MgGeAs2 (I-42d), at 1.5 GPa by HSE06 => theoretical VBM–CBM gap 1.65 eV
monoclinic Nb₂ZnCl₆ (C2/m), constrained to the Nb₂CdCl₆ lattice by LDA => theoretical VBM–CBM gap 0.00 eV
orthorhombic Zr₂Hf₂CoIrSi₄ (C222) by HSE12s => theoretical VBM–CBM gap 0.00 eV
orthorhombic TiMo₂Ru (Immm) by PBEsol => theoretical VBM–CBM gap 0.00 eV
InAlPSb (R3m), +1.2% uniaxial strain along [1-100] by HSE06 => theoretical VBM–CBM gap 0.19 eV
CsNa2SbSeS3 (Cm) by r²SCAN+SOC => theoretical VBM–CBM gap 2.48 eV
tetragonal PdNi₂Al (P4/mmm), uniaxial ε_[001] = -1.5%, ε_⊥ = 0 by PBEsol => theoretical VBM–CBM gap 0.00 eV
tetragonal SrPd₂As₂ (I4/mmm) by HSE06 => theoretical VBM–CBM gap 0.00 eV; vs expt.: band gap 0 eV (a metal, no gap)
rhombohedral CdHgZn₂Te₄ (R3m) by HSE06 => theoretical VBM–CBM gap 1.06 eV
Cd4Zn4S7Se (P3m1), on the lattice of Mg4Zn4S7Se by r²SCAN+SOC => theoretical VBM–CBM gap 1.29 eV
TlK2InCl4 (P2/m) by HSE06 => theoretical VBM–CBM gap 3.97 eV
hexagonal Nb₃Co₂In₃ (P6̄2m) by PBEsol+SOC => theoretical VBM–CBM gap 0.00 eV
tetragonal Ca₂CdSe₂F₂ (P4̄m2) by LDA => theoretical VBM–CBM gap 2.10 eV
alpha-Sr₂VO₄, +2.4% (100) biaxial strain, out-of-plane dimension fixed by PBEsol => theoretical VBM–CBM gap 0.00 eV; vs expt.: Sr2VO4 (I4/mmm): band gap 0.2 eV (film, optical conductivity)
Y2CoRu3P4 (C222) by PBEsol => theoretical VBM–CBM gap 0.00 eV
tetragonal Mg₅STe₄ (I4̄m2) by TASK => theoretical VBM–CBM gap 4.14 eV
orthorhombic CsNa₂P (Pmmn) by HSE06 => theoretical VBM–CBM gap 0.93 eV
tetragonal Pb₄CdS₅ (I4/m) by HSE06 => theoretical VBM–CBM gap 1.45 eV
ZnIn2O4 (R3m) by HSE06+D3(BJ) => theoretical VBM–CBM gap 2.19 eV
ScZr3N (Pm-3m) by PBEsol => theoretical VBM–CBM gap 0.00 eV
rock-salt lead(II) selenide (Fm3̄m), under biaxial strain of -2.4% in the (110) plane by PBEsol => theoretical VBM–CBM gap 0.00 eV; vs expt.: unstrained PbSe (Fm-3m): band gap 0.26 eV (295 K, optical absorption edge)
orthorhombic Ti₃V (Cmcm) by HSE06 => theoretical VBM–CBM gap 0.00 eV
monoclinic In₃Al₃As₃N₂Sb (Cm) by HSE06 => theoretical VBM–CBM gap 0.00 eV
PtGaGe (F-43m) by HISS => theoretical VBM–CBM gap 0.00 eV
hexagonal CrNiP (P6̄2m) by PBEsol => theoretical VBM–CBM gap 0.00 eV
tetragonal FeCu₄S₄ (I4̄2m), at 4.5 GPa by PBEsol => theoretical VBM–CBM gap 0.00 eV
trigonal NaGaSbH (P3m1) by PBEsol => theoretical VBM–CBM gap 0.80 eV
rhombohedral CsRb₂LaI₆ (R3) by HSE06 => theoretical VBM–CBM gap 4.79 eV
Ag2HgGeSe4 (I-42m) by HSE06 => theoretical VBM–CBM gap 0.54 eV
monoclinic Ta₂Se₃ (P2₁/m) by HSE06 => theoretical VBM–CBM gap 0.00 eV
orthorhombic TaW₃Mo₄ (Pmmm), under biaxial strain of +1.5% in the (100) plane by rev-vdW-DF2 => theoretical VBM–CBM gap 0.00 eV
Na2ZnGeS3Te (Cm) by DD-r²SCANH => theoretical VBM–CBM gap 2.31 eV